DFT results

Q: What does hybrid DFT (HSE06) give for cubic In2Ag2SF6 (Fd-3m)?
A: The calculated min. direct gap is 0.97 eV and the calculated energy gap including spin-orbit interaction is 0.88 eV.

Task: estimate the hybrid DFT (HSE06) result for monoclinic Ti5Mg2N8 (C2/m).
Answer: calculated min. direct gap 1.19 eV

Task: estimate the hybrid DFT (HSE06) result for monoclinic ZrCdCu2O4 (P2/c).
Answer: calculated min. direct gap 3.14 eV and calculated energy gap including spin-orbit interaction 2.78 eV

Task: estimate the hybrid DFT (HSE06) result for cubic Y3AsTe3 (I4_132).
Answer: calculated min. direct gap 0.53 eV and calculated energy gap including spin-orbit interaction 0.24 eV

Q: What does hybrid DFT (HSE06) give for monoclinic NbCuO4 (P2/c)?
A: The calculated min. direct gap is 1.50 eV.

Q: What does HSEsol give for rhombohedral BaCN2 (barium cyanamide) (R-3m)?
A: The calculated min. direct gap is 5.01 eV, the calculated energy gap including spin-orbit interaction is 3.95 eV, the calculated density is 3.71 g/cm³ and the formation energy ΔE_cp relative to the most competing phases is -427 meV atom⁻¹.
Experimentally, BaCN2 (orthorhombic, Pn21a or Pnma) has a density of 3.11 g/cm³ (single crystal, X-ray density, X-ray diffraction).

Q: What does hybrid DFT (HSE06) give for Mg3In2Te4 (P-3m1)?
A: The calculated min. direct gap is 0.97 eV and the calculated energy gap including spin-orbit interaction is 0.90 eV.

Q: What does hybrid DFT (HSE06) give for ZnSiS3 (P-1)?
A: The calculated min. direct gap is 3.98 eV and the calculated density is 2.69 g/cm³.

Task: estimate the hybrid DFT (HSE06) result for Sr3U2N6 (C2/m).
Answer: calculated min. direct gap 2.56 eV

Q: What does hybrid DFT (HSE06) give for CuZn2GaS4 (I-42m)?
A: The calculated min. direct gap is 2.63 eV and the calculated energy gap including spin-orbit interaction is 2.63 eV.

Task: estimate the hybrid DFT (HSE06) result for cubic TeO3 (tellurium trioxide) (Im-3).
Answer: calculated min. direct gap 2.92 eV and calculated energy gap including spin-orbit interaction 2.86 eV
In the lab, TeO3 (VF3-type rhombohedral (phase I, beta-TeO3), R-3c) shows a band gap of 3.25 eV (powder).

Task: estimate the hybrid DFT (HSE06) result for orthorhombic ThCuLaBaS5 (Fmmm).
Answer: calculated min. direct gap 1.71 eV and calculated energy gap including spin-orbit interaction 1.47 eV

Q: What does hybrid DFT (HSE06) give for orthorhombic SrNa2TeI2 (Pmmn)?
A: The calculated min. direct gap is 3.42 eV.

Q: What does hybrid DFT (HSE06) give for alpha-calcium pentafluoroaluminate (C2/c)?
A: The calculated min. direct gap is 9.64 eV.

Q: What does r2SCAN+U give for monoclinic Sr5Ti4O15 (C2/m)?
A: The calculated min. direct gap is 1.84 eV.

Task: estimate the hybrid DFT (HSE06) result for CdIn3SbTe4 (Pa-3).
Answer: calculated min. direct gap 1.19 eV

Task: estimate the hybrid DFT (HSE06) result for Ga2Al4O9 (P3c1).
Answer: calculated min. direct gap 6.56 eV

Task: estimate the hybrid DFT (HSE06) result for cubic VLi6O5Cl (F-43m).
Answer: calculated min. direct gap 5.04 eV

Task: estimate the hybrid DFT (HSE06) result for triclinic AlLaBr6 (P-1).
Answer: calculated min. direct gap 5.13 eV

Q: What does DFT (r2SCAN) give for Li4Ba3Cu2Ge2SiS12 (C2)?
A: The calculated min. direct gap is 2.24 eV.

Q: What does DFT (r2SCAN) give for rhombohedral ordered Rb0.5Li0.5Ba0.5Ca0.5H3 (R3)?
A: The calculated min. direct gap is 3.37 eV.

Q: What does r2SCAN+U give for zircon-type yttrium orthovanadate?
A: The calculated min. direct gap is 3.37 eV.
In experiments on it, the band gap is 3.8 eV (zircon, single crystal, optical absorption and reflectance).

Q: What does hybrid DFT (HSE06) give for tetragonal Bi2YO4Cl (P4/mmm)?
A: The calculated min. direct gap is 2.87 eV, the calculated energy gap including spin-orbit interaction is 2.22 eV, the calculated density is 7.55 g/cm³ and the formation energy ΔE_cp relative to the most competing phases is -71 meV atom⁻¹.
Experimentally, Bi2YO4Cl (P4/mmm) has a band gap of 2.5 eV (powder, diffuse reflectance).

Q: What does hybrid DFT (HSE06) give for monoclinic WNa5SbSe8 (C2)?
A: The calculated min. direct gap is 1.97 eV.

Q: What does r2SCANh give for monoclinic Al4CO4 (aluminum tetraoxycarbide) (P2_1)?
A: The calculated min. direct gap is 3.68 eV and the calculated density is 2.88 g/cm³.

Task: estimate the hybrid DFT (HSE06) result for tetragonal Ag2LiSbS4 (I-4).
Answer: calculated min. direct gap 1.85 eV and calculated energy gap including spin-orbit interaction 1.84 eV

Task: estimate the hybrid DFT (HSE06) result for 2H-copper indium oxide.
Answer: calculated min. direct gap 2.65 eV, calculated density 6.37 g/cm³ and formation energy ΔE_cp relative to the most competing phases -9 meV atom⁻¹

Q: What does hybrid DFT (HSE06) give for antiperovskite rubidium auride oxide?
A: The calculated min. direct gap is 1.08 eV and the calculated energy gap including spin-orbit interaction is 0.94 eV.

Task: estimate the r2SCANh result for orthorhombic BeSiAs2 (Pna2_1).
Answer: calculated min. direct gap 1.89 eV, calculated energy gap including spin-orbit interaction 1.56 eV and calculated density 4.12 g/cm³

Q: What does hybrid DFT (HSE06) give for monoclinic In2AgLiSe4 (P2/m)?
A: The calculated min. direct gap is 0.34 eV and the calculated energy gap including spin-orbit interaction is 0.32 eV.

Task: estimate the HSE06+D3 result for trigonal ZnYAsS (P3m1).
Answer: calculated min. direct gap 2.76 eV and calculated density 4.96 g/cm³

Q: What does hybrid DFT (HSE06) give for monoclinic Ra2P2S6 (P2_1/c)?
A: The calculated min. direct gap is 4.34 eV.